First-principles data

Q: What does r²SCAN give for CaPtF6 in R-3?
A: The modulus of elasticity in shear is 14 GPa and the modulus of elasticity in tension is 34 GPa.

Task: estimate the r2SCAN+U+rVV10 result for BaNd2CuO5 in P4/mbm.
Answer: V/N 14 Å^3/atom
In experiments on it, the volume is 14.49 Å³/atom (diffraction).

Q: What does r2SCAN+rVV10 give for a (0001)-oriented surface of CaGaSn in P6_3/mmc?
A: The specific surface energy is 0.9 J/m^2.

Q: What does r²SCAN give for RbO3 (rubidium ozonide) in P2_1/c?
A: The lowest optical phonon frequency is 44 1/cm.

Q: What does r2SCAN, for the best-conducting or the mean polarisation give for Ba4SnSb in I4_1/amd?
A: The photon energy for an interband contribution of 1 to the imaginary permittivity (light polarized along the best-conducting direction or polarization-averaged) is 0.94 eV and the lowest plasmon excitation energy (polarization-averaged or polarized along the best-conducting direction) is 0.59 eV.

Q: What does r2SCAN, from the optical spectrum give for TbFeB in P4/nmm?
A: The Drude plasma frequency is 3.11 eV.

Task: estimate the r2SCAN+U result for SrCaCr(PO4)2 in P-1.
Answer: modulus of elasticity in shear 32 GPa and modulus of elasticity in tension 84 GPa

Q: What does r2SCAN+U give for monazite lanthanum chromate(V)?
A: The crystallographic density D_x is 5.14 g/cm3 and the energy above the lowest-energy combination of other phases is -1 meV/atom.